First-principles data

10H-zinc(II) sulfide, under uniaxial strain of -1.2% in the [0001] direction by SevenNet-0 (machine-learned potential) → volume per atom 20.1 Å³/atom; vs measured: unstrained ZnS (10-layer polytype, P63mc): volume = 19.76 Å³/atom (diffraction)
rhombohedral ordered Mg0.5Cd0.5SnO3 (space group No. 146), under uniaxial strain of -1% in the [1-100] direction by MACE-MPA-0 (machine-learned potential) → volume per atom 12.5 Å³/atom
monoclinic BiPb2Hf2Sr2 (space group No. 9) by GGA-PBE → volume per atom 30.8 Å³/atom
KTaS3 (space group Pm-3m) by revTPSS → volume per atom 22.8 Å³/atom
β-disodium disulfide (space group No. 194), biaxially strained by +1% in the (0001) plane by CHGNet 0.3.0 (machine-learned potential) → volume per atom 23.3 Å³/atom; vs measured: unstrained NaS (R-3m): volume = 26.23 Å³/atom (diffraction)
W2RuIrO8 (space group Cmm2) by PW91 → volume per atom 11.2 Å³/atom
monoclinic NbTiN2 (space group No. 12), under uniaxial strain of +0.75% in the [010] direction by AM05 → volume per atom 10.0 Å³/atom
tetragonal Ni3Co2Si10 (space group No. 139) by SevenNet-l3i5 (machine-learned potential) → volume per atom 13.1 Å³/atom
trigonal Al3P2As (space group No. 156), under uniaxial strain of -0.75% in the [0001] direction by GGA-PBE → volume per atom 21.7 Å³/atom
L12 PbPt3 (space group No. 221) by SevenNet-l3i5 (machine-learned potential) → volume per atom 17.7 Å³/atom; vs measured: volume = 16.71 Å³/atom (diffraction)
hexagonal Sc2Zn2O5 (space group No. 194), biaxially strained by -2.25% in the (11-20) plane by rigid-ion Morse (force field) → volume per atom 12.1 Å³/atom
cubic CoSi (cobalt monosilicide) (space group No. 225) by GGA-PBE → volume per atom 12.8 Å³/atom
tetragonal ordered AlP0.8As0.2 (space group No. 119) by GGA-PBE → volume per atom 21.4 Å³/atom
monoclinic Pb6SeS5 (space group No. 12), biaxially strained by +0.75% in the (010) plane by GGA-PBE → volume per atom 27.9 Å³/atom
YSc2InN4 (space group P2/m) by PET-MAD-S 1.6 (machine-learned potential) → volume per atom 12.5 Å³/atom
trigonal ordered In0.5Al0.5P0.5As0.5 (space group No. 156), biaxially strained by -1.6% in the (0001) plane by revPBE+D3(BJ) → volume per atom 23.1 Å³/atom
trigonal Mn2TiK6F18 (space group No. 164) by PBE+U → volume per atom 18.0 Å³/atom
tetragonal Li2Sb (space group No. 129) by GGA-PBEsol → volume per atom 19.4 Å³/atom; vs measured: Li2Sb (P-62c): volume = 19.83 Å³/atom (diffraction)
Ge3C (space group C2/m), +2% biaxial strain in the (010) plane by r²SCAN → volume per atom 17.4 Å³/atom
GeSi3O8 (space group C2/m) by DFT-LDA → volume per atom 8.1 Å³/atom
RbCa2AsSe (space group I-4m2) by r²SCAN+D3(BJ) → volume per atom 40.1 Å³/atom
Ti2HfCN2 (space group Imm2), -1% uniaxial strain along [100] by GGA-PBEsol → volume per atom 10.2 Å³/atom
tetragonal NbTi3N4 (space group No. 123) by r²SCAN → volume per atom 10.0 Å³/atom
cubic SnNi4Hf (space group No. 216), biaxially strained by -2% in the (001) plane by PET-OMAD-S (machine-learned potential) → volume per atom 13.0 Å³/atom